Calculated properties

vdW-DF3-opt1 run on Ca3Ga2O6 in I4/mmm finished: V/N = 12.2 Å^3/atom
AM05 run on NiAs-type AuSn, under uniaxial strain of +1.5% in the [0001] direction finished: computed band gap E_g = 0.00 eV [experiment: unstrained AuSn (B8_1, P63/mmc): band gap = 0 eV (a metal, no gap)]
DFT (r2SCAN) run on Li2NbVS4 in P-6m2 finished: computed band gap E_g = 0.27 eV
DFT (r2SCAN) run on ordered AlSb0.25As0.75 in Amm2 finished: E_f = -0.50 eV/atom
DFT (r2SCAN) run on CdZnGeSe4 in I-4, (001) biaxial strain, ε = -3% finished: V/N = 25.0 Å^3/atom
PET-OMAD-S (machine-learned potential) run on Al2B5N4P3 in Imm2 finished: lowest q = 0 optical phonon frequency ν_opt (minus sign if imaginary) = 66.63 cm-1
DFT (PBEsol) run on Cu2Cr3TaS8 in R-3m, up-up-down spin configuration finished: DOS near E_F (about ±0.4 eV) = 0.281 states/eV per atom, spin polarization around the Fermi energy = 17.62 %, largest on-site spin moment = 2.409 Bohr magnetons, total energy with respect to the solution started from parallel spins = -1.015 meV per Cr atom
HSE06+D3 run on ordered Ga0.75Al0.25Te0.25Se0.75 in P3m1, under an applied pressure of 3 GPa finished: a-axis length = 3.771 Å, unit-cell parameter c = 31.36 Å, ρ = 5.164 g/cm^3, mean NN distance = 2.458 Å, shortest Al–X distance (X in the first shell) = 2.438 Å, maximum distance from Al to its first-shell neighbors = 2.577 Å
hybrid DFT (HSE06) run on URhIn in P-62m finished: net magnetic moment μ = 0.80 Bohr magnetons per atom
DFT (r2SCAN) run on HgTe in P6_3/mmc, under an applied pressure of 2 GPa (remark: doubtful: it relaxed to a cell whose proportions differ from the given one's by over 8%) finished: V/N = 33.9 Å^3/atom [experiment: HgTe (F-43m) at ambient pressure: volume = 33.50 Å³/atom (diffraction)]
DFT-LDA run on C14H24Si2 in C2/m (remark: doubtful: it includes the strain energy of another functional's geometry) finished: E_f = -0.09 eV/atom
DFT (r2SCAN) run on NiAgPd2In2 in P3m1 finished: DOS near E_F (about ±0.2 eV) = 0.422 states/eV per atom
optPBE-vdW run on SrZnBiH in P3m1 finished: average electron effective mass = 0.03 mₑ
DFT (PBEsol) run on Ni3Tl2SeS in R3m, lattice parameters set to Pd3Tl2SeS values finished: second-order elastic constant C33 = 37.45 GPa, second-order elastic constant C44 = 16.03 GPa, VRH Poisson's ratio = 0.341, polycrystalline longitudinal sound velocity = 2.017 km/s, S-wave velocity of the polycrystalline material = 0.990 km/s, Θ_D (elastic) = 122.4 K
DFT (PBEsol) run on YPd4Cu2Si in R-3m, +1.5% biaxial strain in the (0001) plane, other dimensions held finished: DOS near E_F (about ±0.2 eV) = 0.478 states/eV per atom, ΔE vs. the undeformed cell = 7.214 meV/atom, average in-plane stress (tensile positive) = 4.984 GPa
SevenNet-0 (machine-learned potential) run on Ni5Li2Sn in I4/mmm (remark: doubtful: it relaxed to a cell whose proportions differ from the given one's by over 8%; without LO-TO splitting) finished: highest Γ-point phonon frequency = 510 cm-1